First-principles data

Cu2Cd0.5Fe0.5GeSe4 (I-42m), substitutionally disordered alloy / DFT (r2SCAN) / volume: 22 Å³ per atom
Ag (silver) / DFT (r2SCAN) / volume: 17 Å³ per atom [measured: volume 17.05 Å³/atom (293 K, diffraction)]
Nb0.233Ni0.767B (Cmcm), random alloy / DFT (r2SCAN) (remark: The cell didn't keep the structure that is given, since its atoms moved up to 1.1 Å from their sites, so its values are those of a distorted form) / volume: 9 Å³ per atom
CdxZn1−xTe (x = 0.486) (F-43m), substitutionally disordered alloy / r²SCAN+rVV10 / volume: 31 Å³ per atom
NixCu1−xNb2O6 (x = 0.25) (Pbcn), substitutionally disordered alloy / r²SCAN+U / volume: 11 Å³ per atom
C18H8O6Re2 (P21/c) / r²SCAN+rVV10 / volume: 12 Å³ per atom
beta-GaS (P63/mmc) / r²SCAN+rVV10 / volume: 22 Å³ per atom [measured: volume 21.57 Å³/atom (diffraction)]
Ta2V0.5Fe0.5O6 (P42/mnm), substitutionally disordered alloy / r²SCAN+U / volume: 12 Å³ per atom